Simulation summary

Within r²SCAN, β-tin (under 3 GPa) is found to have a volume of 26.3 Å³/atom. Experiment gives Sn (I41/amd) at ambient pressure a volume of 27.06 Å³/atom (298 K, diffraction). graphite (carbon) in P6_3/mmc (+1.5% biaxial (0001) strain at constant perpendicular cell length) was studied in LDA, where its energy relative to the unstrained cell equals 15.19 meV/atom and its mean in-plane stress, positive in tension equals 18.11 GPa.